DFT results

* Ir₅Ta [C2/m, no. 12]: LAK (remark: doubtful: it includes the strain energy of another functional's geometry) energy of formation -0.4 eV per atom
* GaNb₂C [R3m, no. 160]: r2SCAN energy of formation -0.6 eV per atom
* ScCoBC [Pmm2], 2 + 2 superlattice: MACE-MPA-0 (machine-learned potential) energy of formation -0.3 eV per atom
* CsRbHfF4Br2 [P2/m], 2 + 2 superlattice: r2SCAN energy of formation -3.2 eV per atom
* CoCuAuNi2 [Pmn21], 2 + 2 superlattice: HSE06 (remark: doubtful: it includes the strain energy of another functional's geometry) energy of formation 0.0 eV per atom
* ZrScN₂ [P4/mmm, no. 123]: PET-OMAD-S (machine-learned potential) energy of formation -2.1 eV per atom
* VC [P6₃/mmc, no. 194]: LDA (remark: doubtful: it includes the strain energy of another functional's geometry) energy of formation -0.2 eV per atom [experimental value: VC (Fm-3m): formation enthalpy = -100.83 kJ/mol, or -0.52254 eV/atom (298 K)]
* Mo₂V₄MnTi [Pmmm, no. 47], superlattice, 1/1 stacking: PET-OMat-S (machine-learned potential) energy of formation -0.1 eV per atom
* 4Hb-TaS2 [P63/mmc]: optB86b-vdW (remark: doubtful: it includes the strain energy of another functional's geometry) energy of formation -1.2 eV per atom [experimental value: TaS2 (phase not stated): formation enthalpy = -354 kJ/mol (298.15 K)]
* GaYCO [P6₃mc, no. 186]: PBEsol energy of formation -1.4 eV per atom
* Y₂C₃N₆ [C2/m, no. 12]: LDA (remark: doubtful: it includes the strain energy of another functional's geometry) energy of formation -1.1 eV per atom
* Cu₃BaSi [P4/nmm, no. 129]: SevenNet-0 (machine-learned potential) energy of formation -0.2 eV per atom
* RuTa [P4/nmm, no. 129]: PBEsol energy of formation -0.1 eV per atom
* AlSbGa₂Se₄Te₂ [R3m, no. 160], superlattice, 1/1 stacking: PET-OMAD-S+D3(BJ) (machine-learned potential) energy of formation -0.3 eV per atom
* Cd₂Nb₄TiZr [P-4m2, no. 115], superlattice, 1/1 stacking: rVV10 (remark: doubtful: it includes the strain energy of another functional's geometry) energy of formation 0.1 eV per atom
* Cd₃Y [Fm-3m, no. 225]: HSE06 energy of formation -0.3 eV per atom
* InCuPdZr [P4₂/mmc, no. 131]: r2SCAN energy of formation -0.5 eV per atom
* Ir₄WV [P2/m, no. 10], superlattice, 1/1 stacking: vdW-DF3-opt1 (remark: doubtful: it includes the strain energy of another functional's geometry) energy of formation -0.3 eV per atom
* AlGaO₂ [R-3m, no. 166]: RPA@r2SCAN energy of formation -2.5 eV per atom
* Nb₆TeS [F4₁32, no. 210], superlattice, 2/2 stacking: PBEsol energy of formation -0.2 eV per atom
* Zr2PdAuGa2 [P-6m2], 1 + 1 superlattice: HSE06 energy of formation -0.7 eV per atom
* CdZnHg₂S₄ [Pm, no. 6], superlattice, 2/2 stacking: r2SCAN energy of formation -0.5 eV per atom
* PbSnPt₁₀ [Pmmm, no. 47], superlattice, 1/1 stacking: optB86b-vdW (remark: doubtful: it includes the strain energy of another functional's geometry) energy of formation -0.1 eV per atom
* SnZrS₂Se₂ [Cm, no. 8]: vdW-DF2 (remark: doubtful: it includes the strain energy of another functional's geometry) energy of formation -0.8 eV per atom
* Al₂Pt₂LaAg [P-3m1, no. 164]: optB88-vdW (remark: doubtful: it includes the strain energy of another functional's geometry) energy of formation -0.9 eV per atom
* Mg₄Cd₂S₂Te₃Se [Cm, no. 8]: optB88-vdW (remark: doubtful: it includes the strain energy of another functional's geometry) energy of formation -1.0 eV per atom
* Sn₂Co₂Cu₂AuAg [Pmmm, no. 47], superlattice, 1/1 stacking: OFR2 (remark: doubtful: it includes the strain energy of another functional's geometry) energy of formation 0.1 eV per atom
* In₄AlBP₂Bi₄ [C222, no. 21], superlattice, 2/2 stacking: r2SCAN energy of formation 0.1 eV per atom
* CsCl-type AlIr: r2SCAN energy of formation -1.1 eV per atom [experimental value: formation enthalpy = -185.5 kJ/mol (powder, direct synthesis calorimetry)]
* Ni₂YB₂C [I4/mmm, no. 139]: r2SCAN+rVV10 energy of formation -0.6 eV per atom
* PbInPt₁₀ [Pmmm, no. 47]: r2SCAN energy of formation -0.2 eV per atom
* Fr2PtH2 [I4/mmm]: r2SCAN energy of formation -0.3 eV per atom